Computed values

AlSc2Si2 (C2/m), Ge-for-Si substitution (GeSi), 1-in-12 replacement | r2SCAN meta-GGA | energy of substitution 0.06 eV
zircon-type scandium vanadate, Y-for-vanadium substitution (Y_{V}), 1-in-6 replacement | HSE06 hybrid DFT | computed widest gap in the density of states around EF 3.950 eV | computed gap between the highest occupied and lowest unoccupied levels 3.950 eV; vs lab value: undoped ScVO4 (I41/amd): optical gap 3.49 eV (77 K, lowest band of the luminescence excitation spectrum)
AgSbSn (F-43m), (110)-oriented surface, d_slab = 7.1 Å | HISS | computed direct gap Eg,dir 0.744 eV
Ga3Rh2Ru (P-3m1), Au-for-Ru substitution (AuRu), Au doping level: 16.7% | r2SCAN meta-GGA | density of states within about 0.4 eV of the Fermi energy 0.230 states/eV per atom
CaAgRhH6 (F-43m), Mn substituting for Rh, 1 in 4 | PBEsol+SOC | cell spin magnetic moment 2 μB | maximum local spin moment 1.994 μB | largest orbital moment magnitude on any atom 0.085 μB
Au7CuAl2 (I4/mmm), (100) surface, 8.3 Å film | PET-OMAD-S (machine-learned potential) | specific surface energy 1.03 J m⁻²
Co4Ni3Pd (C2/m), (010)-oriented surface, d_slab = 5.0 Å | PET-OMat-S (machine-learned potential) | specific surface energy 2.20 J m⁻²
AlMg2Pd4Y (R-3m) | PET-OMAD-S (machine-learned potential) | wavenumber of the lowest-lying optical phonon at the Brillouin zone centre (negative if imaginary) 75.55 cm-1
AlAu4Y5 (P4/mmm) | PET-OMat-S (machine-learned potential) | C44 33.64 GPa | Hill-averaged Poisson ratio 0.340 | polycrystalline P-wave velocity 3.557 km s⁻¹ | transverse sound velocity vt of the polycrystalline aggregate 1.752 km s⁻¹ | elastic-constant Debye temperature TD 204.7 K
Ge3N8SiZr2 (R3m), Sb-for-Si substitution (SbSi), 1-in-4 replacement | optB86b-vdW (remark: doubtful: it includes the strain energy of another functional's geometry) | energy of substitution 3.37 eV
Hf7Zr3 (Immm) | r2SCAN meta-GGA | density of states within about 0.2 eV of the Fermi energy 1.060 states/eV per atom
Pd4SnY2 (R-3m) | TM (remark: doubtful: it includes the strain energy of another functional's geometry) | formation energy per atom -0.78 eV/atom